At the PBEsol level, the neutral hydrogen interstitial in Cs2IrPdO6 [#164] (supercell size: 30 atoms) (remark: not the ground state) shows a calculated widest band gap in the vicinity of the Fermi level of 0.307 eV and a calculated E_LUMO − E_HOMO of 0.000 eV. At the HSE06 level, the neutral indium vacancy (next to 4 S) in AgIn5S4Se4 [#111] (supercell size: 28 atoms) (remark: doubtful: the run may have ended in a false, metastable or unconverged electronic or spin state) shows a calculated widest band gap in the vicinity of the Fermi level of 1.135 eV, a net spin magnetisation per cell of 1 μB and a maximum local spin moment of 0.196 μB. According to DSH, ordered In0.375Ga0.375Al0.25N [#21] has a calculated widest band gap in the vicinity of the Fermi level of 2.630 eV and a calculated E_LUMO − E_HOMO of 2.630 eV. According to r²SCAN, the neutral strontium vacancy (site 1 of 2) in Sr2H2BrI [#99] (supercell size: 24 atoms) has a calculated widest band gap in the vicinity of the Fermi level of 4.247 eV and a calculated E_LUMO − E_HOMO of 0.000 eV. According to r²SCANh, a sulfur dopant on a tellurium site in Ba2GeTe2F2 [#115] (1/8 substitution) has a calculated widest band gap in the vicinity of the Fermi level of 1.022 eV and a calculated E_LUMO − E_HOMO of 1.022 eV. At the mBEEF level, rhombohedral Bi2Se3 shows a calculated widest band gap in the vicinity of the Fermi level of 0.652 eV and a calculated E_LUMO − E_HOMO of 0.652 eV. In experiments on Bi2Se3 (R-3m), the band gap is 0.22 eV (rhombohedral tetradymite, 10 K, luminescence). At the HSE06 level, Si substituting for Sn in MgSnF6 [R-3] (1 in 4) shows a calculated widest band gap in the vicinity of the Fermi level of 7.268 eV and a calculated E_LUMO − E_HOMO of 7.268 eV. According to HSE06, In12Ga3SiN14 [#82] has a calculated widest band gap in the vicinity of the Fermi level of 0.253 eV, a calculated E_LUMO − E_HOMO of 0.253 eV and a maximum local spin moment of 0.174 μB.